Computed values

A two-dimensional structure of MoSSe (biaxially strained in plane by +2%) was studied in DFT-LDA, where its IP equals 5.64 eV.

NbWAl10 (space group P312) (+1.5% biaxial strain in the (0001) plane, other dimensions held) was studied in DFT (PBE), where its calculated band gap equals 0.00 eV.

Within rev-vdW-DF2, HgGe2SnTe5 (space group P3m1) is found to have a N(E) within ~0.2 eV of E_F of 0.582 states/eV per atom.

ZrHfSrCaO₆ (space group No. 216) was studied in DFT (PBE), where its formation energy per atom equals -3.34 eV atom⁻¹.

WP2 (space group Cmc21) (+1.12% shear strain between [100] and [010]) was studied in MACE-MPA-0 (machine-learned potential), where its strain energy equals 0.632 meV atom⁻¹ and its shearing stress equals 1.235 GPa.

Within DFT (PBE), a two-dimensional structure of Nb₂Se₃S (biaxially strained in plane by +2.25%) is found to have a N(E) within ~0.2 eV of E_F of 0.867 states/eV per atom, a strain energy of 12.39 meV atom⁻¹ and an avg. in-plane σ_2D (tension > 0) of 2.527 N/m.

TaYO₄ (space group No. 115) was studied in DFT (PBE) (remark: without LO-TO splitting), where its highest optical phonon frequency at Γ equals 641 1/cm. Experiment gives TaYO4 (C2/c) a highest zone-centre phonon of 825 cm⁻¹ (powder, Raman at room temperature).

SnCuNi₂ (space group No. 156) ((0001) in-plane biaxial strain of -3%) was studied in MACE-MPA-0 (machine-learned potential), where its strain energy equals 23.21 meV atom⁻¹ and its mean in-plane stress σ_∥ (positive = tensile) equals -9.379 GPa.

AuPdLi₂ (space group No. 225) was studied in PET-OMat-S (machine-learned potential), where its mean atomic volume equals 14.1 Å3/atom.

NbGaSr₃O₇ (space group No. 107) ((001) in-plane biaxial strain of +1%) was studied in DFT (PBEsol), where its strain energy equals 1.961 meV atom⁻¹ and its mean in-plane stress σ_∥ (positive = tensile) equals 2.466 GPa.

BN (space group No. 187) (under 8 GPa pressure) was studied in rVV10, where its volume change equals -12.07 %.

NiPt (space group No. 166) (lattice parameters set to PtCu values) was studied in DFT (PBEsol), where its N(E) within ~0.2 eV of E_F equals 1.531 states/eV per atom, its average band velocity magnitude at E_F equals 3.236 10⁵ m/s, its spin polarization P close to the Fermi level equals -65.92 %, its largest atomic spin magnetic moment equals 0.770 Bohr magnetons, its orientationally averaged unscreened plasma frequency equals 6.855 eV and its bare in-plane plasma frequency ω_p,ab equals 7.300 eV. Measurements on unstrained Ni0.5Pt0.5 (alloy, Fm-3m) find an ordered moment of 0.28 μB (for Ni, magnetic diffuse neutron scattering).

Mn₃VO₈ (space group No. 47) ((010) in-plane biaxial strain of +1.5%) was studied in DFT (PBEsol) (remark: doubtful), where its N(E) within ~0.4 eV of E_F equals 0.282 states/eV per atom, its spin polarization P close to the Fermi level equals 24.43 % and its largest atomic spin magnetic moment equals 2.725 Bohr magnetons.

Within DFT-LDA, MoTaTiSi₆ (space group No. 3) is found to have a N(E) within ~0.2 eV of E_F of 0.332 states/eV per atom.

TaNbP8 (space group P4/mmm) was studied in PET-OMat-S (machine-learned potential), where its bulk modulus K equals 107 GPa.

AsScSe2Te (space group R3m) was studied in r2SCAN+D3(BJ), where its density equals 5.418 g cm⁻³, its mean nearest-neighbour distance equals 2.722 Å, its lattice parameter a equals 3.885 Å, its lattice parameter c equals 28.52 Å and its average distance from the Sc site to its 6 nearest neighbors equals 2.799 Å.

Within PET-OMat-S (machine-learned potential), In₆Se₇ (space group No. 11) (under 6 GPa pressure) is found to have a mean atomic volume of 23.8 Å3/atom. In experiments on In6Se7 (P21) at ambient pressure, the volume is 25.55 Å³/atom (diffraction).

Al₂FeB₆ (space group No. 12) was studied in PW91, where its total magnetic moment per atom equals 0.24 μ_B/atom.

Within DFT-LDA, In₈Cu₂AuAg (space group No. 89) is found to have a N(E) within ~0.4 eV of E_F of 0.353 states/eV per atom.

BiGa (space group No. 194) was studied in r2SCAN+SOC (remark: doubtful: it relaxed to a cell whose proportions differ from the given one's by over 8%), where its N(E) within ~0.2 eV of E_F equals 0.380 states/eV per atom and its energy relative to the CsCl-type phase equals -120.3 meV atom⁻¹.

Within DFT (PBEsol), Al₂W₃Ti₃C₄ (space group No. 156) is found to have a formation energy per atom of -0.56 eV atom⁻¹.

Within PET-OMAD-S (machine-learned potential), Ga₂PAs (space group No. 156) ((0001) in-plane biaxial strain of -3%) is found to have a mean atomic volume of 20.4 Å3/atom.

Al₅Y₂BN₈ (space group No. 156) was studied in DFT (PBE), where its lattice parameter a equals 3.241 Å, its lattice parameter c equals 20.84 Å, its density equals 3.815 g cm⁻³, its mean nearest-neighbour distance equals 1.885 Å, its minimum first-shell coordination distance d_min of Y equals 2.118 Å and its maximum distance from Y to its first-shell neighbors equals 2.346 Å.

Within revPBE, MgZnO2 (space group P3m1) (-1% uniaxial strain along [1-100]) is found to have a calculated lowest direct band-gap energy E_dir of 1.809 eV. When MgZnO2 (alloy, P63mc) is measured, the band gap is 4.5 eV (film).